Calculated properties

Calculations on Zn6SSe3Te2 (space group P3m1) with GLLB-SC yield an average electron effective mass of 0.11 m_0.

Calculations on WSSe (space group R3m) (at 2 GPa) with PBE+D3(BJ) yield a static relative permittivity of 13.4.

Calculations on HfO2 (space group P42/nmc) (+1.5% biaxial strain in the (001) plane) with DFT (PBE) yield an average volume per atom of 11.6 Å³/atom. When unstrained HfO2 (P21/c) is measured, the volume is 11.53 Å³/atom (diffraction).

With DFT (PBEsol), we obtain for SnPb2SiO8 (space group Cmm2) a formation enthalpy of -1.48 eV atom⁻¹.

Calculations on Hf2Mo3SiCN3 (space group Imm2) with DFT (PBEsol) yield an average volume per atom of 12.5 Å³/atom.

With DFT (PBEsol), we obtain for HfSnO4 (space group Cmmm) (+1.2% uniaxial strain along [100]) an average volume per atom of 12.4 Å³/atom.

With PW91, we obtain for YTeCl (space group P6_3mc) a calculated minimum direct energy gap of 2.022 eV.

Calculations on Ba3SrH6N2Se12 (space group P-6) (at 2 GPa) with DFT (PBE) yield an average volume per atom of 22.7 Å³/atom.

Calculations on ordered AlP0.875As0.125 (space group Cm) with GFN1-xTB (tight binding) yield a Debye temperature from elastic constants of 461.0 K.

With DFT (PBE), we obtain for scandia (space group P6/mmm) an average volume per atom of 15.0 Å³/atom. In the lab, Sc2O3 (Ia-3) shows a volume of 11.96 Å³/atom (diffraction).

With PET-OMat-S (machine-learned potential), we obtain for ordered Hf0.8Zr0.2C (space group R-3m) (+2% biaxial strain in the (0001) plane) an average volume per atom of 13.0 Å³/atom.

Calculations on HfNbCN (space group P3m1) (on the lattice of TaNbCN) with r2SCAN meta-GGA yield a calculated bandgap of 0.00 eV.